At the DFT (r2SCAN) level, La4Au2O in Fd-3m shows a bulk modulus B of 66 GPa.
At the DFT (r2SCAN) level, Fe2Pt3Al in Cmmm shows a bulk modulus B of 212 GPa.
According to r²SCAN+U, Mg7FeVMo15O56 in P1 has a bulk modulus B of 53 GPa.
According to r²SCAN+rVV10, Ag5Hg in Cmmm has a bulk modulus B of 107 GPa.
At the DFT (r2SCAN) level, Ta3Mo2Os in P-3m1 shows a bulk modulus B of 266 GPa.
According to DFT (r2SCAN), CrB-type TaB has a bulk modulus B of 301 GPa. As measured, it has a bulk modulus of 302 GPa (compression measurement).
At the DFT (PBEsol) level, perovskite-type DyRh3B shows a bulk modulus B of 205 GPa.
At the r²SCAN+U level, La15Cu16ScO48 in R3 shows a bulk modulus B of 171 GPa.
At the r²SCAN+rVV10 level, Li4OI2 in I4/mmm shows a bulk modulus B of 24 GPa.
At the DFT (r2SCAN) level, 2H-LiTaS2 in P63/mmc shows a bulk modulus B of 92 GPa.
According to DFT (r2SCAN), SrNiIr in Imma has a bulk modulus B of 120 GPa.
According to DFT (r2SCAN), Th5Si4 in P41212 has a bulk modulus B of 88 GPa.